Calculated properties

| Formula | Space group | Case | Functional | Remark | Result | experimental value |
|---|---|---|---|---|---|---|
| Co2Si | Pnma | - | DFT-PBEsol | - | density of states within about 0.4 eV of the Fermi level 0.991 states/eV per atom; spin polarisation near the Fermi level -4.07 %; largest spin moment on one atom 0.303 μB | - |
| Ba2CaUO6(010) surface | P21/c | 9.1 Å thin film | DFT-PBEsol | - | ionization energy 4.8 eV | - |
| Hf5ZrRu6(010) surface | Cmmm | 6.8 Å thin film | GAM | - | work function 4.2 eV | - |
| Hf3TiS5Se3 | Cm | ultrathin sheet, 2-layer | r2SCAN+D3(BJ) | - | mean electron mass 0.56 m_e | - |
| MoPt3(100) surface | I4/mmm | 7.7 Å thin film | DFT-HSE06 | - | density of states within about 0.2 eV of the Fermi level 0.373 states/eV per atom | - |
| Cu3In | I4/mmm | - | DFT-r2SCAN | - | volume 14 Å³/atom | - |
| Ga6PSb4As | C2 | - | DFT-r2SCAN | - | hole mass (harmonic mean over directions) 0.079 m_e; energy of mixing from Ga6PAs5 and Ga6PSb5 in the C2 structure 9.291 meV/atom | - |
| SrO | P42/mnm | - | r2SCAN+D4 | - | volume 23 Å³/atom | SrO (Fm-3m): volume 17.18 Å³/atom (diffraction) |
| Ag4SiSe4 | Cm | Co at the Ag position (site 2 of 3), 1/16 substitution | DFT-r2SCAN | - | substitution energy 0.9 eV | - |
| W3Te4 | R-3 | - | DFT-PBEsol | - | bulk modulus 44 GPa | - |
| Mn3Fe3Ni | R3m | - | DFT-r2SCAN | doubtful: the cell isn't fully relaxed | density of states within about 0.4 eV of the Fermi level 0.818 states/eV per atom; spin polarisation near the Fermi level -34.03 %; largest spin moment on one atom 3.587 μB | - |
| Ca2Rh | I4/mcm | neutral Rh vacancy defect, 24-atom host supercell, Ca-rich regime | PET-OMAD-S (machine-learned potential) | - | defect formation energy 0.1 eV | - |